Simulation summary

TaMoN<sub>2</sub> (No. 164), -1.6% (10-10) biaxial strain | PBEsol | density of states within about 0.2 eV of the Fermi energy: 0.375 states/eV per atom | mean magnitude of the group velocity on the Fermi surface: 6.242 10⁵ m/s | elastic strain energy: 12.96 meV/atom | mean in-plane stress σ<sub>∥</sub> (positive = tensile): -12.22 GPa
MoReS<sub>4</sub>, two-dimensional (2D) nanosheet | PBEsol | density of states within about 0.2 eV of the Fermi energy: 0.499 states/eV per atom
HfTi<sub>2</sub>N<sub>3</sub> (No. 164), -1.6% (11-20) biaxial strain | PBEsol | elastic strain energy: 10.00 meV/atom | mean in-plane stress σ<sub>∥</sub> (positive = tensile): -10.08 GPa
TiWIrCu (P4mm) | RPBE | volume: 14.9 A^3/atom
NiPO3 (C2/m, monoclinic) | rev-vdW-DF2 | first-shell ⟨d⟩ at the O site: 1.566 Å
MgLa2BiO6 (R-3) | PBEsol | lattice parameter a: 5.900 Å | lattice parameter c: 13.94 Å | density ρ: 7.194 g cm⁻³ | mean nearest-neighbour (NN) spacing: 2.148 Å
AuMg<sub>3</sub> (No. 187) | WC | volume: 20.4 A^3/atom [experiment: AuMg3 (P-3c1): volume = 19.73 Å³/atom (diffraction)]
Cd<sub>2</sub>FeGe<sub>2</sub>O<sub>7</sub> (No. 113) | r²SCAN | magnetic moment per atom: 0.36 μ_B/atom
HfGeSi<sub>4</sub>N<sub>8</sub> (No. 6), +2.4% (001) biaxial strain | PBE | CBM effective mass: 0.76 m0
alpha-tin | PBEsol | volume: 34.9 A^3/atom [experiment: volume = 34.19 Å³/atom (diffraction)]
TaVN2 (P-6m2) | PBEsol | lattice parameter a: 2.837 Å | lattice parameter c: 5.490 Å | density ρ: 11.28 g cm⁻³ | mean nearest-neighbour (NN) spacing: 2.112 Å
MnP-type iron monophosphide (No. 62), +1% (001) biaxial strain | PET-OMat-S (machine-learned potential) (remark: not the ground state) | volume: 11.5 A^3/atom [experiment: unstrained FeP (Pnma): volume = 11.80 Å³/atom (diffraction)]
Ga<sub>3</sub>AsSb<sub>2</sub> (No. 119), uniaxial strain ∥ [001]: -2.4% | r²SCAN (remark: doubtful: the differences between the cells may be largely numerical noise or rounding) | minimum optical phonon frequency ω<sub>min</sub> at the Γ point (imaginary modes negative): 45.63 cm^-1
β-tin nitride (No. 176) | PBEsol | minimum optical phonon frequency ω<sub>min</sub> at the Γ point (imaginary modes negative): 28.58 cm^-1
Pt<sub>3</sub>Ni<sub>5</sub>Si<sub>4</sub> (No. 156), +1.5% (10-10) biaxial strain | PBEsol | volume: 12.5 A^3/atom
TaIrS<sub>4</sub> (No. 31) | PET-MAD-S 1.6+D3(BJ) (machine-learned potential) | volume: 19.4 A^3/atom
rutile manganese(II) fluoride (No. 136) | PBE | volume: 13.5 A^3/atom [experiment: volume = 13.10 Å³/atom (diffraction)]
Mg<sub>2</sub>YNbO<sub>6</sub> (No. 9) | PBE | density ρ: 4.063 g cm⁻³ | mean nearest-neighbour (NN) spacing: 1.975 Å | lattice parameter a: 11.54 Å | b lattice parameter: 8.098 Å | lattice parameter c: 6.137 Å | β (conventional cell): 111.6 degrees
zinc-blende copper(I) chloride | PBE+D3(BJ) | density ρ: 4.283 g cm⁻³ | mean nearest-neighbour (NN) spacing: 2.319 Å | lattice parameter a: 5.355 Å | shortest Cu nearest-neighbor distance: 2.319 Å [experiment: density = 4.139 g/cm³ (sphalerite, 298 K, X-ray density), a = 5.406 Å (γ, cubic, 298 K)]
cubic rubidium hexafluorosilicate, uniaxial strain ∥ [001]: -0.5% | HSE06 | calculated E<sub>gap</sub>: 9.14 eV
Ti<sub>2</sub>NbN<sub>3</sub> (No. 47), strained +0.75% in shear between [001] and [010] | r²SCAN | density of states within about 0.4 eV of the Fermi energy: 0.427 states/eV per atom | elastic strain energy: 0.258 meV/atom | stress in shear: 1.082 GPa
β-manganese dioxide | vdW-DF (remark: not the ground state) | volume: 9.8 A^3/atom [experiment: volume = 9.25 Å³/atom (diffraction)]
CdMgTe<sub>2</sub> (No. 156) | PBEsol | density ρ: 4.841 g cm⁻³ | mean nearest-neighbour (NN) spacing: 2.791 Å | lattice parameter a: 4.565 Å | lattice parameter c: 7.448 Å | average nearest-neighbor distance at the 4-coordinate Mg site: 2.786 Å
HfWN<sub>2</sub> (No. 187) | PBEsol | enthalpy of formation: -1.10 eV per atom
MnMg<sub>2</sub>S<sub>3</sub> (No. 119) | r2SCAN+rVV10 (remark: doubtful) | directional harmonic mean hole mass ⟨1/m<sub>h</sub>*⟩⁻¹: 2.151 m0
CdZnO<sub>2</sub> (No. 115) | PBEsol | density ρ: 6.329 g cm⁻³ | mean nearest-neighbour (NN) spacing: 2.030 Å | lattice parameter a: 3.355 Å | lattice parameter c: 4.891 Å | average nearest-neighbor distance at the 4-coordinate Cd site: 2.180 Å
tetragonal Ruddlesden-Popper Sr<sub>3</sub>Hf<sub>2</sub>O<sub>7</sub>, under an applied pressure of 1.5 GPa | PBEsol | CBM effective mass: 0.48 m0
Y<sub>2</sub>GaAl<sub>3</sub>N<sub>6</sub> (No. 156), lattice parameters set to Sc<sub>2</sub>GaAl<sub>3</sub>N<sub>6</sub> values | LDA | mean nearest-neighbour (NN) spacing: 2.061 Å | average nearest-neighbor distance at the 6-coordinate Y site: 2.239 Å
BeZn<sub>4</sub>Se<sub>5</sub> (No. 119) | vdW-DF-cx | calculated E<sub>gap</sub>: 1.45 eV
MnFe<sub>3</sub>Ni<sub>3</sub>Co (No. 25), under an applied pressure of 6 GPa | PBEsol | longest center-to-vertex distance in the Co coordination polyhedron: 2.807 Å | relative volume change: -3.108 %
GeSi<sub>7</sub>C<sub>8</sub> (No. 156), uniaxial strain ∥ [0001]: -1.5% | PET-OMat-S (machine-learned potential) | elastic strain energy: 3.953 meV/atom | uniaxial stress (tension positive): -7.920 GPa
La<sub>2</sub>PbTiO<sub>6</sub> (No. 148) | MACE-MPA-0+D3(BJ) (machine-learned potential) | minimum optical phonon frequency ω<sub>min</sub> at the Γ point (imaginary modes negative): 67.50 cm^-1